Simulation summary

In experiments on unstrained RbAlO2 (Fd-3m), the volume is 15.47 Å³/atom (diffraction). Within PET-OMAD-S (machine-learned potential), RbAlO2 (Fd-3m, no. 227) ((110) biaxial strain, ε = +1.5%) is found to have a cell volume per atom of 17 Å³ per atom.
In3PAsSb (Imm2, no. 44) ((001) biaxial strain, ε = +1.5%) was studied in PET-OMAD-S (machine-learned potential), where its cell volume per atom equals 30 Å³ per atom.
Co4N (Pm-3m, no. 221) (AFM stacking of FM (111) layers) was studied in DFT (PBEsol), where its cell volume per atom equals 10 Å³ per atom.
Within DFT (PBE), Cd3BiNAs2 (P-6m2) is found to have a cell volume per atom of 28 Å³ per atom.
Within rev-vdW-DF2, PI3 (R-3, no. 148) (external pressure of 2 GPa) is found to have a cell volume per atom of 32 Å³ per atom.
Measurements on WO3 (P4/nmm) find a volume of 13.83 Å³/atom (diffraction). WO3 (P4/nmm) was studied in optB88-vdW, where its cell volume per atom equals 14 Å³ per atom.
In experiments on ZrPtGe (Pnma), the volume is 16.91 Å³/atom (295 K, diffraction). ZrPtGe (F-43m, no. 216) was studied in DFT-LDA, where its cell volume per atom equals 19 Å³ per atom.
As measured, unstrained LiC (Immm) has a volume of 11.99 Å³/atom (diffraction). LiC (Immm, no. 71) ((100) biaxial strain, ε = -1.5%) was studied in DFT-LDA, where its cell volume per atom equals 11 Å³ per atom.
ilmenite-type ZnTiO3 was studied in PET-OMAD-S+D3(BJ) (machine-learned potential), where its cell volume per atom equals 10 Å³ per atom.
Cd4ZnTe5 (Cm) was studied in Stillinger-Weber (force field), where its cell volume per atom equals 33 Å³ per atom.
ordered HgS0.5Se0.5 (Cm, no. 8) was studied in vdW-DF-C09, where its cell volume per atom equals 28 Å³ per atom.
Within DFT (PBE), MoSi2C3 (P3m1, no. 156) is found to have a cell volume per atom of 11 Å³ per atom.
Ag3Cu3Sn2 (Pmm2, no. 25) ((001) biaxial strain, ε = -1%) was studied in DFT (PBEsol), where its cell volume per atom equals 16 Å³ per atom.
Experiment gives unstrained Cd2Ta2O7 (Fd-3m) a volume of 12.71 Å³/atom (diffraction). Within DFT (PBEsol), pyrochlore Cd2Ta2O7 ((001) biaxial strain, ε = +1.5%) is found to have a cell volume per atom of 13 Å³ per atom.
Sn4S7Se (Cm) was studied in PBE+D3(BJ), where its cell volume per atom equals 23 Å³ per atom.
Within rigid-ion Morse (force field), ordered Mg0.5Zn0.5O (P-4m2, no. 115) ((100) biaxial strain, ε = -1.2%) is found to have a cell volume per atom of 12 Å³ per atom.